Bi2WO6 in Pca21 | r²SCAN+rVV10 | E$_{form}$: -1.9 eV/atom; vs experiment: formation enthalpy = -1441 kJ/mol (oxide-melt solution calorimetry)